Computed values

At the DFT-r2SCAN level, ordered AlP0.25As0.75 in Pmm2, #25 (-4.5% [001] uniaxial strain) shows a wavenumber of the lowest-lying optical phonon at the Brillouin zone centre (negative if imaginary) of 97.11 cm^-1, an average lattice thermal conductivity at 300 K of 57.75 W/mK and a mean phonon thermal conductivity κ_ph at 300 K, excluding phonon-isotope scattering of 57.75 W/mK. At the DFT-r2SCAN level, GeF3 in Fm-3m, #225 shows a ΔE_f of -2.40 eV/atom. According to DFT-HSE06, SnS2 in Pna2_1, #33 has a calculated band-gap energy of 2.86 eV. When SnS2 (berndtite, P-3m1) is measured, the band gap is 2.1 eV. At the PBEsol+U level, SrP2O6 in C2/m, #12 shows an average high-frequency dielectric constant of 3.348 and a static refractive index n(0) averaged over directions of 1.830. Experiment gives SrP2O6 (amorphous) a refractive index of 1.5591 (at 546.06 nm, melt-quenched glass). At the evGW0@PBEsol level, K2YBiS4 in P2/m (+0.75% uniaxial strain along [100]) shows a calculated minimum direct energy gap of 3.338 eV. At the HISS+SOC level, Nb3CuAu2Zn6 in Cmmm, #65 (-3.6% [010] uniaxial strain) shows a calculated band-gap energy of 0.00 eV. At the DFT-PBEsol level, MoCuAl in Imma shows a wavenumber of the lowest-lying optical phonon at the Brillouin zone centre (negative if imaginary) of 116.1 cm^-1, an electron-phonon coupling parameter of 0.366 and an electronic mean free path at T = 300 K of 4.638 nm. According to AM05, Al2Se5 in I4/m, #87 (+2% [100] uniaxial strain, lateral dimensions fixed) has a calculated band-gap energy of 1.61 eV. At the DFT-PBEsol level, galena (PbS) ((111) biaxial strain, ε = +1%) shows a volume of 25.9 Å3/atom. Experimentally, unstrained PbS (Fm-3m) has a volume of 25.86 Å³/atom (120 K, diffraction). At the rMS-RPBEl level, SnPbSeTe in C2 shows a volume of 31.7 Å3/atom. According to SG4, ordered AlAs0.2Sb0.8 in R3m, #160 has a hole effective mass m_h* harmonically averaged over directions of 0.183 m_e. According to DFT (LDA), Li3Ba2SrP3 in R32, #155 (remark: doubtful: it includes the strain energy of another functional's geometry) has a LiSrP–LiBaP mixing energy (P-6m2 endmembers as reference) of 8.728 meV atom⁻¹.